First-principles data

Within PBEsol, InGaN2 [P3m1] is found to have a volume per atom of 13.4 Å³/atom. Within PBE, a sheet of Ge3S4Se2 (remark: doubtful) is found to have an E<sub>vac</sub> − E<sub>CBM</sub> of 5.50 eV. Within PET-OMat-S (machine-learned potential), ordered ZnS<sub>0.6</sub>Se<sub>0.4</sub> [R3m] is found to have a volume per atom of 21.5 Å³/atom. Co1 Fe2 Pd1 [P3m1] was studied in MACE-MPA-0 (machine-learned potential), where its bulk elastic modulus equals 161 GPa. Fe2 O4 Zr1 [Fd-3m] was studied in PET-OMat-S (machine-learned potential) (remark: without LO-TO splitting), where its maximum zone-center phonon frequency (no LO-TO splitting) equals 711 cm^-1. Within PBEsol, Al1 La1 O3 [Imma] is found to have a frequency of the lowest Γ-point optical mode (negative values denote imaginary frequencies) of 45.89 cm^-1, an average electronic part of the relative permittivity of 4.756 and a directionally averaged long-wavelength refractive index of 2.181. Measurements on Al1 La1 O3 (R-3c) find a refractive index of 2 (at 1240 nm, spectroscopic ellipsometry). Measurements on Al1 La1 O3 (phase not stated) find an electronic permittivity of 4. Within SCAN, Ag2B [P42/mnm] (remark: doubtful: it includes the strain energy of another functional's geometry) is found to have an enthalpy of formation of 0.81 eV per atom. SnGe3Br8 [P-6m2] was studied in PBE, where its hole eff. mass (directional harmonic avg.) equals 1.738 m₀.